Computed values

zirconium trisulfide (space group P2₁/m) by revTPSS (remark: it relaxed far from the starting structure) → calculated smallest valence-to-conduction band separation at the same k-point 1.18 eV [experiment: smallest direct gap = 2.57 eV (ZrSe3 type, single crystal, E perpendicular to b, optical absorption)]
alpha-NaFeO2-type BiKSe₂ by r2SCANh → calculated smallest valence-to-conduction band separation at the same k-point 2.25 eV [experiment: BiKSe2 (alloy, Fm-3m): band gap = 0.84 eV (diffuse reflectance)]
half-Heusler NiDySb, r²SCAN-relaxed geometry by PBE0 (remark: 4f levels left out) → calculated smallest valence-to-conduction band separation at the same k-point 2.10 eV
demicheleite-(Cl) (BiSCl) (space group Pnma) by PBEsol → calculated smallest valence-to-conduction band separation at the same k-point 1.86 eV [experiment: band gap = 1.89 eV (SbSI type)]
bunsenite (nickel(II) oxide) by vdW-DF-cx → calculated smallest valence-to-conduction band separation at the same k-point 0.98 eV [experiment: NiO (R-3m): band gap = 4.0 eV (powder, O K-edge x-ray emission and absorption)]
calcium tantalum oxynitride (space group Pmc2₁) by B3LYP → calculated smallest valence-to-conduction band separation at the same k-point 3.38 eV [experiment: CaTaO2N (Pnma): optical gap = 2.48 eV (powder, 298 K, approximate absorption onset, UV-Vis reflectance)]
wolframite-type magnesium tungstate, r²SCAN-relaxed geometry by QSGW → calculated smallest valence-to-conduction band separation at the same k-point 6.52 eV [experiment: band gap = 4.06 eV (wolframite, direct, optical absorption)]
aragonite-type strontium carbonate by revTPSS → calculated smallest valence-to-conduction band separation at the same k-point 4.77 eV